Relaxed structures from a DFT study of InSb (F-43m) with Be on 6.25% of the In sites (9.0×10²⁰ cm⁻³); periodic array of neutral dopants, at the undoped r2SCAN+rVV10 lattice

They can include metastable forms, forms that only their symmetry keeps from distorting, and reference structures, such as a clean host or a free molecule. Many lattices were held, and may come from another functional.

A doped cell (BeIn15Sb16), relaxed in r2SCAN on the undoped crystal's lattice:
{"group": "I-43m", "cell": {"a": 13.041}, "sites": [["Be", "2a", 0, 0, 0], ["In", "6b", 0, 0, 0.5], ["In", "24g", 0.0021, 0.2451, 0.2451], ["Sb", "8c", 0.1116, 0.1116, 0.1116], ["Sb", "24g", 0.125, 0.3732, 0.3732]]}
